When AgNi$_{3}$Cu$_{2}$ [P$\bar{3}$m1, no. 164] is calculated with PBEsol, the lowest optical-branch frequency at the BZ center (negative for an imaginary mode) is 92.81 cm^-1.
We ran PBEsol on Co$_{2}$Pt$_{2}$NiAl [C2/m, no. 12] (+3% uniaxial strain along [001], other dimensions held) and found that its magnetization M is 0.64 μB per atom.
We ran MACE-MPA-0 (machine-learned potential) on Rh$_{5}$Ag$_{3}$ [Pmm2, no. 25] and found that its average volume per atom is 15.5 Å³/atom.
When VCrO$_{2}$ [R$\bar{3}$m, no. 166] (spins 120° spiral) is calculated with PBEsol, the largest on-site spin moment is 2.933 μB, the ΔE relative to the FM-initialised state is -239.7 meV per Cr atom and the density of states within about 0.4 eV of the Fermi energy is 0.702 states/eV per atom.
We ran PBEsol on URhAl [P$\bar{6}$2m, no. 189] (+1.5% uniaxial strain along [0001]) and found that its magnetization M is 0.61 μB per atom. When unstrained URhAl (P-62m) is measured, the saturation moment per atom is 0.35 μB (single crystal, 2 K, SQUID magnetometry).
We ran PBEsol+DMFT on RuPdNi2B2 [Fmm2] (-2.4% biaxial strain in the (010) plane) and found that its largest screened d-shell local moment in the paramagnetic phase is 0.110 μB, its largest instantaneous d-electron local moment is 1.526 μB and its ratio of the quasiparticle effective mass to the band mass is 1.297.
When MgCu$_{4}$P$_{2}$ [R$\bar{3}$m, no. 166] (+2% uniaxial strain along [11-20]) is calculated with HSE06, the computed VBM–CBM gap is 0.00 eV.
When NiAgIr$_{6}$ [P4/mmm, no. 123] is calculated with r2SCAN, the average volume per atom is 14.2 Å³/atom.
We ran LDA on Pb$_{2}$Mg$_{2}$SSe$_{3}$ [P4mm, no. 99] (+1.5% biaxial strain in the (110) plane) and found that its average volume per atom is 24.1 Å³/atom.
We ran HSE06+D3(BJ) on BiZnPTe [R$\bar{3}$m, no. 166] and found that its computed min. direct gap is 0.987 eV.
When Hf$_{2}$MoSe$_{4}$Te$_{2}$ [P$\bar{6}$m2, no. 187] is calculated with rev-vdW-DF2, the density of states within about 0.2 eV of the Fermi energy is 0.318 states/eV per atom.
When hexagonal GdPdAl is calculated with PBEsol+SOC, the density of states within about 0.2 eV of the Fermi energy is 0.755 states/eV per atom, the largest on-site spin moment is 6.769 μB and the largest orbital moment magnitude on any atom is 0.046 μB.
We ran r2SCAN on RbCuMgS2 [Cmme] and found that its incompressibility is 26 GPa.
When CaAs4 [P21/c] is calculated with PET-OMAD-S+D3(BJ) (machine-learned potential), the average volume per atom is 25.3 Å³/atom.
When CdMg$_{4}$S$_{2}$Se$_{3}$ [I$\bar{4}$m2, no. 119] is calculated with PBEsol+D3(BJ), the G$_{VRH}$ is 14.80 GPa, the aggregate Young's modulus Y (VRH) is 40.71 GPa, the elastic modulus C$_{11}$ is 80.29 GPa, the elastic modulus C$_{12}$ is 36.91 GPa and the elastic modulus C$_{13}$ is 49.29 GPa.
We ran BEEF-vdW on TaFe$_{2}$S$_{4}$ [Cm, no. 8] (on the lattice of VFe2S4) and found that its computed VBM–CBM gap is 0.00 eV.
When Ir$_{3}$Se$_{4}$ [R$\bar{3}$m, no. 166] is calculated with PET-OMat-S (machine-learned potential) (remark: doubtful: it includes the strain energy of another functional's geometry), the E$_{f}$ is -0.05 eV atom⁻¹.
When VZnBi [I4/mmm, no. 139] is calculated with PET-MAD-S 1.6 (machine-learned potential), the E$_{f}$ is 0.06 eV atom⁻¹.
We ran HSE06+BSE on β-Zn2V2O7 [C2/m] and found that its exciton binding energy (lowest direct state) is 0.764 eV, its lowest optically allowed excitonic transition energy is 2.905 eV and its index of refraction n at a wavelength of 589 nm accounting for electron-hole attraction is 2.424.
We ran optB88-vdW on Ru$_{5}$CoNi$_{2}$ [I4/mmm, no. 139] (at 16 GPa) and found that its magnetization M is 0.20 μB per atom.
We ran LDA on Co$_{3}$GeSi [Cmcm, no. 63] (no spin) (remark: doubtful: it includes the strain energy of another functional's geometry) and found that its total energy with respect to the ferromagnetically initialised solution is 2.24 meV per Co atom.
We ran PET-MAD-S 1.6 (machine-learned potential) on Ti8Fe6IrPt [I4/mmm] (-1% biaxial strain in the (110) plane) and found that its average volume per atom is 13.2 Å³/atom.
We ran LDA on ZrNi$_{2}$P$_{2}$ [I4/mmm, no. 139] and found that its E$_{f}$ is -1.00 eV atom⁻¹.
When HfMo$_{3}$V$_{2}$N$_{6}$ [P3m1, no. 156] is calculated with r2SCAN, the average volume per atom is 9.8 Å³/atom.
We ran r2SCAN on Hf$_{6}$Co$_{4}$Cu$_{5}$Au [Amm2, no. 38] (-0.8% uniaxial strain along [001]) and found that its cell parameter a is 6.371 Å, its unit-cell edge length b is 11.68 Å, its cell length c is 6.639 Å, its ρ$_{calc}$ is 12.24 g/cm³, its mean nearest-neighbour distance is 2.557 Å and its distance from hafnium to the closest atom in its first coordination shell is 2.540 Å.
We ran DSH on CdH$_{12}$TeO$_{9}$ [R3, no. 146] (at 1.5 GPa) and found that its computed VBM–CBM gap is 7.76 eV.
When CuCoPtPd [Pmmm, no. 47] is calculated with LDA (remark: doubtful: it includes the strain energy of another functional's geometry), the E$_{f}$ is 0.03 eV atom⁻¹.
When Hg$_{3}$PbS$_{2}$Se$_{2}$ [Cmm2, no. 35] is calculated with TM (remark: doubtful: it includes the strain energy of another functional's geometry), the E$_{f}$ is -0.16 eV atom⁻¹.
We ran PBEsol on In$_{7}$GaSb$_{5}$As$_{3}$ [P3m1, no. 156] and found that its average volume per atom is 31.5 Å³/atom.
When GaAl$_{4}$Sb$_{5}$ [I$\bar{4}$m2, no. 119] is calculated with PBEsol, the computed VBM–CBM gap is 0.84 eV. When Al0.8Ga0.2Sb (alloy, F-43m) is measured, the band gap is 1.49 eV (300 K, cast ingot, p-type 8.6e17 to 2.8e18 cm-3, optical).
When CrAu5 [C2/m] is calculated with SevenNet-0 (machine-learned potential) (remark: doubtful: it relaxed to a cell whose proportions differ from the given one's by over 8%), the E$_{f}$ is 0.05 eV atom⁻¹.
When Sr$_{2}$AuAsO$_{6}$ [C2/m, no. 12] is calculated with PBEsol, the incompressibility is 124 GPa.